hybrid DFT (HSE06) predicts that FePt3 (space group #139) (under biaxial strain of -0.75% in the (001) plane) (remark: doubtful) has a volume per atom of 15 Å³/atom. In the lab, unstrained FePt3 (Pm-3m) shows a volume of 14.42 Å³/atom (diffraction). MS-B86bl predicts that Ag2TiS3 (space group #36) has an average electron effective mass of 0.91 m₀. DFT (r2SCAN) predicts that TiGeO4 (space group #8) has a formation energy from the elements of -2.5 eV atom⁻¹. rVV10 gives C2N2Te3 (space group #62) a volume per atom of 25 Å³/atom. SevenNet-l3i5 (machine-learned potential) gives SnGeS2 (space group P4/mmm) a bulk modulus B_0 of 60 GPa. HLE16 gives orthorhombic germanium monosulfide (space group #62) (+5.4% [010]/[001] shear strain) (remark: doubtful) an extinction coefficient k at 589 nm of 0.021. AM05 gives Mg3La2O6 (space group #160) a calculated E_g (direct) of 1.170 eV. DFT (r2SCAN) gives BaSc2FeO6 (space group #148) a crystal density of 4.749 g/cm^3, a mean nearest-neighbour (NN) spacing of 2.013 Å, an a-axis lattice constant of 5.742 Å, a c-axis lattice parameter of 13.93 Å and an avg. NN distance at the Ba site (6 neighbors) of 2.693 Å. optPBE-vdW gives Mg4Ta2Pd3Ir3 (space group #123) a bulk modulus B_0 of 132 GPa. M06-SX gives SrNiCl6 (space group R-3) (remark: doubtful) a directionally averaged hole effective mass (harmonic mean) of 2.873 m₀. MACE-MPA-0 (machine-learned potential) gives CsAuS (space group #63) (remark: doubtful: it relaxed to a cell whose proportions differ from the given one's by over 8%) a formation energy from the elements of -0.8 eV atom⁻¹. hybrid DFT (HSE06) gives PbSrPBr (space group #160) (lattice parameters set to BaSrPBr values) a calculated E_g (direct) of 1.852 eV. PET-OMat-S (machine-learned potential) gives W2RuPt9 (space group #123) a C44 of 105.0 GPa, a Hill-averaged Poisson ratio of 0.355, a v_L (polycrystal) of 4.243 km/s, a transverse acoustic velocity v_T in polycrystalline form of 2.009 km/s and a Debye temperature derived from elastic moduli of 269.8 K. PBEsol+DMFT predicts that MoW2Se4Te2 (space group P3m1) has a largest local d moment surviving at long times in the paramagnet of 0.062 Bohr magnetons and a largest unscreened (instantaneous) d-shell local moment of 1.765 Bohr magnetons. MACE-MPA-0 (machine-learned potential) gives Ag3Cu (space group #59) a volume per atom of 17 Å³/atom. DFT (PBEsol) gives Pb2Ti4O9F2 (space group #12) a calculated E_gap of 2.3 eV. Measurements on it find a band gap of 3.0 eV (powder, UV-visible diffuse reflectance). DFT (LDA) gives Pt4Ni3Sn (space group #139) (ferromagnetically ordered) a near-Fermi-level density of states (DOS, window half-width ≈ 0.4 eV) of 1.253 states/eV per atom, a spin polarization P close to the Fermi level of -26.24 % and a largest local spin magnetic moment μ_spin of 0.518 Bohr magnetons. DFT (r2SCAN) gives Ba4AgAu2Bi (space group #160) (R3m configuration, 75% heteroatomic pairs) a formation energy from the elements of -0.7 eV atom⁻¹. DFT (PBEsol) gives Mg6SnO8 (space group #225) (+1.5% biaxial strain parallel to (001), zero out-of-plane strain) a strain energy of 3.949 meV/atom and a direction-averaged in-plane stress σ_ip (positive for tension) of 4.305 GPa. MACE-MPA-0 (machine-learned potential) gives Au2B2S2TeSe (space group #5) a bulk modulus B_0 of 66 GPa. DFT (PBEsol) gives TiIrNi2Ge2 (space group #99) a near-Fermi-level density of states (DOS, window half-width ≈ 0.2 eV) of 1.064 states/eV per atom, a modulus of rigidity (Hill average) of 32.45 GPa, an aggregate Young's modulus Y (VRH) of 92.32 GPa, a C11 of 238.5 GPa, a C12 of 163.7 GPa and a C13 of 174.4 GPa. DFT (r2SCAN) predicts that LaGe (lanthanum monogermanide) (space group #63) has a volume per atom of 27 Å³/atom. In experiments on it, the volume is 26.46 Å³/atom (diffraction). DFT (LDA) gives CdGeBi2 (space group #122) (remark: doubtful: it includes the strain energy of another functional's geometry) a formation energy from the elements of 0.2 eV atom⁻¹. hybrid DFT (HSE06) predicts that Mg5HgS4Se2 (space group #156) (under biaxial strain of -1.5% in the (11-20) plane) has an a-axis lattice constant of 4.092 Å, a c-axis lattice parameter of 19.56 Å, a crystal density of 3.506 g/cm^3, a mean nearest-neighbour (NN) spacing of 2.464 Å, a shortest Hg–X distance (X in the first shell) of 2.535 Å and a distance from Hg to its farthest first-shell neighbor of 2.662 Å. SevenNet-0 (machine-learned potential) gives BaIrGa2 (space group #166) a formation energy from the elements of -0.5 eV atom⁻¹. DFT (LDA) predicts that W3Mo2 (space group #69) (uniaxial strain ∥ [001]: +1.5%, transverse dimensions constant) has a near-Fermi-level density of states (DOS, window half-width ≈ 0.2 eV) of 0.547 states/eV per atom and a tension-positive uniaxial stress of 7.387 GPa. hybrid DFT (HSE06) predicts that MgZnO2 (space group #122) (under biaxial strain of +1.5% in the (001) plane) has an average electron effective mass of 0.31 m₀. SG4 predicts that Nb3CoBi (space group P21/m) has a volume per atom of 18 Å³/atom. DFT (r2SCAN) predicts that CaMgTl2Al (space group I-4m2) has a crystal density of 6.524 g/cm^3, a mean nearest-neighbour (NN) spacing of 2.959 Å, an a-axis lattice constant of 4.486 Å, a c-axis lattice parameter of 12.65 Å and an avg. NN distance at the Tl site (5 neighbors) of 2.838 Å. hybrid DFT (HSE06) gives CaSb4 (space group #14) a calculated E_g (direct) of 0.735 eV. DFT (r2SCAN) predicts that Y6NbS12 (space group R-3) has a crystal density of 3.768 g/cm^3, a mean nearest-neighbour (NN) spacing of 2.590 Å, an a-axis lattice constant of 11.73 Å, a c-axis lattice parameter of 11.21 Å and an average distance from the S site to its first coordination shell of 2.693 Å. r2SCAN+D3(BJ) predicts that WMoS4 (space group #187) (P-6m2 configuration, 50% heteroatomic pairs) has a formation energy from the elements of -1.0 eV atom⁻¹.